When palladium is calculated with DFT-PBEsol, the cell volume per atom is 14.6 Å³ per atom. Measurements on it find a volume of 14.71 Å³/atom (diffraction).
When Mo₄GaSe₈ [F4̄3m] is calculated with SevenNet-l3i5 (machine-learned potential), the cell volume per atom is 21.0 Å³ per atom. In the lab, it shows a volume of 20.17 Å³/atom (100 K, diffraction).
We ran DFT (LDA) on SiO2 [Fd-3m] and found that its cell volume per atom is 17.0 Å³ per atom. Experiment gives SiO2 (Fd-3m) a volume of 15.04 Å³/atom (diffraction).
When Fe₆Co₆PtNi [P4mm] (under 8 GPa pressure) is calculated with DFT-PBE, the cell volume per atom is 11.4 Å³ per atom.
We ran PET-MAD-S 1.6 (machine-learned potential) on W₂Ga₂BC [Amm2] and found that its cell volume per atom is 12.9 Å³ per atom.
We ran PET-MAD-S 1.6+D3(BJ) (machine-learned potential) on WMo₃S₇Se [P3m1] (-3% strain applied along the [11̄00] axis) and found that its cell volume per atom is 17.8 Å³ per atom.
We ran DFT-r2SCAN on FeSi-type RuSi [P213] and found that its cell volume per atom is 13.0 Å³ per atom.
We ran SevenNet-0 (machine-learned potential) on MgZrO3 [I4/mcm] and found that its cell volume per atom is 12.9 Å³ per atom.
We ran DFT-PBE on RuBC [P-6m2] (remark: not the ground state) and found that its cell volume per atom is 9.0 Å³ per atom.
When TiWO₅ [I4mm] is calculated with DFT-PBE, the cell volume per atom is 17.7 Å³ per atom.
We ran DFT-PBE on AuCuSn₂ [P3̄m1] (-0.75% strain applied along the [11̄00] axis) and found that its cell volume per atom is 21.4 Å³ per atom.
We ran DFT-PBE on Ga₃P₂As [P3m1] and found that its cell volume per atom is 21.8 Å³ per atom.
When W [Fm-3m] is calculated with revTPSS, the cell volume per atom is 16.1 Å³ per atom. When W (Im-3m) is measured, the volume is 15.85 Å³/atom (298 K, diffraction).
When copper monoselenide [Fm3̄m] is calculated with PBE+D3(BJ), the cell volume per atom is 16.3 Å³ per atom. When CuSe (P63/mmc) is measured, the volume is 19.31 Å³/atom (diffraction).
We ran DFT-PBE on InGaPAs [Pmm2] (+1% (100) biaxial strain) and found that its cell volume per atom is 25.4 Å³ per atom.
We ran DFT-PBEsol on LiAuSe [P63/mmc] and found that its cell volume per atom is 19.4 Å³ per atom.